monoclinic FeCrSiGe (space group P21, No. 4) | MACE-MPA-0 (machine-learned potential) (remark: without LO-TO splitting) | highest zone-center phonon: 357 cm⁻¹
Sb2SeTe2, sheet, -0.8% biaxial strain in its plane | HSE06@PBE (remark: doubtful) | electron affinity: 3.7 eV
defect chalcopyrite zinc thiogallate (space group I-4, No. 82) | HSE06@PBE | calculated band gap: 3.5 eV
GeSi5N8 (space group F-43m) | PET-OMAD-S (machine-learned potential) | formation energy: -1.0 eV per atom
polar orthorhombic zirconia, +2.25% uniaxial strain along [001] | GGA-PBE | volume: 12 Å³ per atom; vs experimental value: unstrained ZrO2 (Pca21): volume 11.28 Å³/atom (diffraction)
tetragonal Ti2PtCu (space group P4mm, No. 99) | SCAN | density of states within about 0.2 eV of the Fermi level: 0.650 states/eV per atom | mean Fermi velocity: 3.584 10⁵ m/s
orthorhombic TaTi3Si8 (space group Pmm2, No. 25) | PBE+SOC | calculated band gap: 0.0 eV
monoclinic Y2GeSiO7 (space group Cm, No. 8) | GW (G₀W₀@PBE) | calculated band gap: 6.5 eV
tetragonal Ru2Ge3 (space group P-4c2, No. 116) | PBE0@PBE | calculated band gap: 1.4 eV; vs experimental value: band gap 0.34 eV (high-temperature, thermal gap)
HfZrSn2S8, 2D form | GGA-PBEsol | mean distance to the nearest neighbour: 2.538 Å | height between the outermost atoms: 2.933 Å | lattice constant a: 7.237 Å | lattice constant b: 12.71 Å | mean distance from the S site to its 3 nearest neighbours: 2.563 Å
monoclinic Co2WMoO8 (space group P2, No. 3) | PET-OMat-S (machine-learned potential) | lowest optical phonon at the zone centre (negative if imaginary): 109.9 cm⁻¹
K5Sr2Sb3 (space group I4/mmm) | GGA-PBE (remark: doubtful) | hole mass (harmonic mean over directions): 0.488 m_e